Calculated properties

optB86b-vdW gives Sc2Ge2Te7 (space group C2/m) (remark: doubtful: it includes the strain energy of another functional's geometry) a formation energy per atom of -0.33 eV per atom.

PET-MAD-S 1.6 (machine-learned potential) predicts that InSc<sub>2</sub>N<sub>3</sub> (space group Immm, #71) has an isotropic average of the lattice thermal conductivity tensor at room temperature of 15.18 W m-1 K-1 and an orientation-averaged phonon thermal conductivity at room temperature for isotopically pure material of 15.20 W m-1 K-1.

DFT (PBEsol) gives Sr<sub>4</sub>SSe<sub>3</sub> (space group R-3m, #166) (remark: without LO-TO splitting) a highest-frequency Γ mode without LO–TO splitting of 237 cm^-1.

PET-OMAD-S (machine-learned potential) gives Na3SbS4 (space group P-43m) (remark: without LO-TO splitting) a highest-frequency Γ mode without LO–TO splitting of 374 cm^-1.

DD-RSH-CAM gives CdAgCl<sub>3</sub> (space group C2/m, #12) a calculated bandgap energy of 5.00 eV.

r2SCAN meta-GGA gives Al<sub>2</sub>GaP<sub>2</sub>N (space group Imm2, #44) a bulk modulus K of 112 GPa.

PBE0 gives AlGaCu<sub>2</sub>O<sub>4</sub> (space group Pnnm, #58) a calculated bandgap energy of 3.78 eV. As measured, CuAl0.5Ga0.5O2 (alloy, R-3m) has a band gap of 2.84 eV (optical absorption).

DFT (PBEsol) gives Pd<sub>2</sub>Co<sub>3</sub>La (space group Cmmm, #65) (uniaxially strained by -3% along [010]) (remark: without LO-TO splitting) a highest-frequency Γ mode without LO–TO splitting of 300 cm^-1.

r2SCAN meta-GGA predicts that WNi6In (space group P4/mmm) has a mass density of 11.17 g/cc, a mean nearest-neighbour distance of 2.519 angstrom, an a of 3.642 angstrom, a length of lattice vector c of 7.297 angstrom and a W-site bond length averaged over the 12 nearest neighbours of 2.525 angstrom.

HSE06 hybrid DFT gives Sc3AlN (space group P63/mmc) a formation energy per atom of -1.06 eV per atom.

HSE06 hybrid DFT predicts that ZnGa<sub>2</sub>In (space group Pmmm, #47) (remark: doubtful: it includes the strain energy of another functional's geometry) has a formation energy per atom of 0.08 eV per atom.

HSE06+D3(BJ) predicts that ZrTe<sub>2</sub> (space group R-3m, #166) (+2.4% [11-20] uniaxial strain, lateral dimensions fixed) has a near-Fermi-level density of states (DOS, window half-width ≈ 0.2 eV) of 0.180 states/eV per atom, an average electron speed at the Fermi level of 5.476 10⁵ m/s, a strain energy per atom of 4.119 meV/atom and a uniaxial stress (tension positive) of 1.920 GPa.

r2SCAN meta-GGA gives Ba2Zn2AsSbF2 (space group P4mm) (-1.5% uniaxial strain along [100]) a mean atomic volume of 22.7 Å^3/atom.

DFT (PBEsol) predicts that CuHfSc<sub>2</sub> (space group P4/mmm, #123) has a near-Fermi-level density of states (DOS, window half-width ≈ 0.2 eV) of 1.018 states/eV per atom, an average electron speed at the Fermi level of 2.798 10⁵ m/s, an isotropic shear modulus μ (Hill approximation) of 43.90 GPa, an E<sub>VRH</sub> of 112.7 GPa, an elastic stiffness coefficient c<sub>11</sub> of 153.0 GPa and an elastic stiffness coefficient c<sub>12</sub> of 44.59 GPa.

DFT (PBEsol) gives Al<sub>3</sub>NiCu<sub>2</sub>Ti<sub>2</sub>Hf (space group Amm2, #38) (remark: without LO-TO splitting) a highest-frequency Γ mode without LO–TO splitting of 390 cm^-1.

WC gives In<sub>2</sub>Sr<sub>3</sub>O<sub>6</sub> (space group I4/mmm, #139) an average electron effective mass of 0.28 m₀.